| Compound | Space group | Case | measured | Functional | Remark | Result |
|---|---|---|---|---|---|---|
| Ti6GaSi | P-6m2 | (30-31) surface | - | r2SCAN | - | surface energy 2.1 J/m2 |
| Ga₃(BN₄O₁₂)(NO₂)₄(NO₃)₁₂ (101) | I-4 | - | - | r2SCAN+rVV10 | may be polar | surface energy 0.3 J/m2 |
| BaMg5Ga2 | Immm | (130) surface | - | r2SCAN | - | work function 3.4 eV |
| Sc₄Al₂O (001) | I4/mmm | - | - | r2SCAN+rVV10 | - | surface energy 0.9 J/m2 |
| BeGeN₂ | Pmc2₁ | - | - | HSE06 | - | volume 9 Å³/atom |
| Hg₈Cd₇TiTe₈S₈ | P1 | - | - | r2SCAN+rVV10 | the magnetic order is undecided | magnetic moment 0.1 μB/atom |
| spinel MgIn₂O₄ | Fd-3m | - | - | r2SCAN | - | magnetic moment 0.0 μB/atom |
| SrNiGe3 | I4mm | (100) surface, no spin | - | r2SCAN | - | work function 3.8 eV |
| Bi₃GaO₆ | Cmc2₁ | - | - | HSE06 with spin-orbit coupling where it matters, over all directions | - | electron effective mass 1.07 m_e |
| TlCu₂Te₃ | Cc | - | - | r2SCAN+rVV10 | - | density 6.97 g/cm³; energy above competing phases 34 meV/atom; cohesive energy 3.14 eV/atom; states at Fermi level 0.41 per eV per atom |
| Sn₃F₈ | P2₁/c | - | - | G0W0 with the Bethe-Salpeter equation (from r2SCAN) | - | energy of the lowest direct exciton by G0W0 and the Bethe-Salpeter equation 5.47 eV; calculated binding energy of the exciton that the optical gap counts 0.91 eV |
| Pb₄CrSn₁₁Te₁₆ | I4/mmm | - | - | r2SCAN+rVV10 | - | largest atomic moment 3.94 μB; magnetisation 0.05 T; size of the spin polarisation at Fermi level 96 %; lead of parallel spins over the best other order 6 meV per magnetic atom |
| BaCa₂O₃ | P-3m1 | - | - | r2SCAN | - | density 4.58 g/cm³; energy above competing phases 88 meV/atom; cohesive energy 5.43 eV/atom |
| CaRu2Al2B | P4/mmm | - | - | RPA on RPBE's orbitals, for r2SCAN's lowest face | - | surface energy by the RPA 1.33 J/m² |
| HgWO₄ | C2/c | - | density = 9.212 g/cm³ (monoclinic) | HSE06 | - | calculated least direct gap 4.22 eV; density 8.86 g/cm³; energy above competing phases 9 meV/atom |
| Nd₃Ni₃Bi₄ (110) | I-43d | NSP calculation | - | r2SCAN | - | work function 3.9 eV |
| Ca2Eu2In2N | I41/amd | (001) surface | - | r2SCAN | - | surface energy 0.8 J/m2 |
| BaMg₅Ga₃ | Cmcm | - | - | r2SCAN | - | volume 24 Å³/atom |
| anti-La2O3-type Mg₃N₂ | - | - | - | r2SCAN | - | bulk modulus 119 GPa |
| BaSr2O3 | P-3m1 | start: r²SCAN | - | GW (G0W0 from r2SCAN) | - | calculated band gap 4.8 eV |
| SrGe(PO₄)₂ | C2/m | - | - | r2SCAN+rVV10 | - | formation energy -2.6 eV/atom |
| InAsTe3 | P21/m | - | - | HSE06 | - | calculated band gap 0.2 eV |
| Fe₅Co₄ | I4/mmm | dilute solid solution of antimony | - | r2SCAN | - | heat of solution of Sb 1.18 eV; heat of solution of Sb at saturation 1.26 eV; change of volume by one atom of Sb 9.0 Å³ |
| HfTaRe2 | Fm-3m | - | - | r2SCAN | - | density 18.18 g/cm³; energy above competing phases 7 meV/atom; cohesive energy 7.79 eV/atom; states at Fermi level 0.54 per eV per atom |
| CaFeO2 | P-421m | (101) surface | - | r2SCAN+U | with the H2O split | adsorption energy of H2O on a metal or metalloid ion -1.43 eV; adsorption energy of H2O on a metal or metalloid ion less that of NH3 -0.52 eV |
| Cu₂ZnIn₂S₅ (011) | C222₁ | - | - | r2SCAN+rVV10 | - | ionization potential 5.3 eV |
| YRhSn | P-62m | (11-21) surface | - | RPBE | - | adsorption energy of H by RPBE -0.39 eV; adsorption energy of S by RPBE -1.83 eV; adsorption energy of H less that of S by RPBE 1.44 eV |
| PdCu7 | Cmmm | - | - | r2SCAN | - | volume 12 Å³/atom |
| Mg₂ZnO₃ | Cmc2₁ | - | - | r2SCAN+rVV10 | - | formation energy -2.5 eV/atom |
| Be₈SnSi₈Sb₁₅ | C2 | - | - | PBEsol | - | shear modulus 35 GPa; Young's modulus 88 GPa |
| Zn₂TaN₃ | Cmc2₁ | - | - | a hybrid's calculation of manganese's light (HSE06 ΔSCF on r2SCAN+U's structure, scaled to measurement) | - | energy of Mn²⁺'s emission 1.384 eV |
| CaCu₂Si₂ | I4/mmm | - | volume = 16.32 Å³/atom (diffraction) | r2SCAN | - | volume 16 Å³/atom |